| compound | space group | system | method | volume [Å³/atom] | experiment |
|---|---|---|---|---|---|
| ordered In0.5Ga0.5Se | P4/mmm, #123 | +4.5% isotropic strain within the (001) plane | PET-OMAD-S (machine-learned potential) | 23.7 | - |
| ordered In0.8Ga0.2P | Cm, #8 | +1.5% isotropic strain within the (010) plane | PET-OMat-S+D3(BJ) (machine-learned potential) | 24.9 | - |
| NiCo5Nb2Ti2 | P4/mmm, #123 | uniaxially strained by -0.75% along [110] | SevenNet-0 (machine-learned potential) | 13.2 | - |
| GaIn3PAs3 | Pm, #6 | +2.4% isotropic strain within the (100) plane | r²SCAN | 26.9 | - |
| hercynite (Al2FeO4) | - | +0.75% isotropic strain within the (001) plane | GGA-PBEsol | 9.6 | unstrained Al2FeO4 (Fd-3m): volume 9.69 Å³/atom (diffraction) |
| AgCuSnSe3 | Cm | +0.75% uniaxial strain along [100] | PBE+D3 | 25.5 | - |
| Mg3ZnO4 | C2/m | C2/m order with 46% unlike pairs | GGA-PBEsol | 9.4 | - |
| NbHf4N5 | I4/mmm, #139 | - | PET-MAD-S 1.6 (machine-learned potential) | 11.5 | - |
| AlPtCoTi | Pmmm, #47 | - | r²SCAN | 13.7 | - |
| SnSiO4 | Cmmm | - | GGA-PBE | 10.3 | - |
| Mo2TaN3 | P-6m2, #187 | - | PET-OMat-S (machine-learned potential) | 10.4 | - |
| CdTi2Si | Pmmm, #47 | - | GGA-PBEsol | 16.0 | - |
| InCuNi | P63/mmc, #194 | - | GGA-PBE | 14.7 | - |
| CoCuBaAs2 | I-4m2, #119 | -1% isotropic strain within the (001) plane | MACE-MPA-0 (machine-learned potential) | 20.8 | - |
| LaBi | Fm-3m | - | GGA-PBEsol | 35.2 | - |
| MgSnO3 | Pm-3m | at 10 GPa | PW91 | 12.2 | - |
| HfSe2 | P42/nmc, #137 | - | PET-OMAD-S (machine-learned potential) | 23.1 | - |
| Rh3GdB | Pm-3m, #221 | - | GGA-PBEsol | 14.4 | volume 14.64 Å³/atom (diffraction) |
| L12 PdNi3 | Pm-3m, #221 | - | EAM (force field) | 12.0 | - |
| wurtzite CuI | - | uniaxially strained by +1% along [0001] | AM05 | 26.5 | unstrained CuI (P63mc): volume 28.51 Å³/atom (diffraction) |
| NbKO3 | Amm2, #38 | initial space group Amm2 | GGA-PBE | 13.4 | volume 12.94 Å³/atom (diffraction) |
| SnGe2O6 | C2, #5 | P1 ordered phase, 33% dissimilar pairs | GGA-PBE | 15.5 | - |
| Co4GeSi3 | P21 | - | GFN1-xTB (tight binding) | 11.6 | - |
| In2O3 | R-3c, #167 | at 15 GPa | GGA-PBEsol | 11.7 | In2O3 (R-3c) at ambient pressure: volume 12.61 Å³/atom (diffraction) |
| tetragonal RuSrO3 | I4/mcm, #140 | +1% isotropic strain within the (001) plane | GGA-PBE | 12.5 | unstrained RuSrO3 (Pnma): volume 12.08 Å³/atom (diffraction) |
| SnPb2Si3Ge6 | P31m | - | r²SCAN | 25.8 | - |
| SnReS2Te2 | Imm2, #44 | - | LAK | 29.5 | - |
| Sn3HfSe8 | I-42m, #121 | - | GGA-PBE | 26.7 | - |
| ordered ZnS0.5Se0.5 | P-4m2, #115 | +1% isotropic strain within the (001) plane | Stillinger-Weber (force field) | 21.7 | - |
| Sn2Ni2La | I4/mmm, #139 | at 2 GPa | LDA | 19.4 | - |
| Lu2CoRu5B4 | Cmmm | +1% biaxial strain in the (010) plane | GGA-PBEsol | 12.5 | - |
| Pd2LaSi2 | I4/mmm, #139 | +1.5% isotropic strain within the (001) plane | GGA-PBE | 18.8 | - |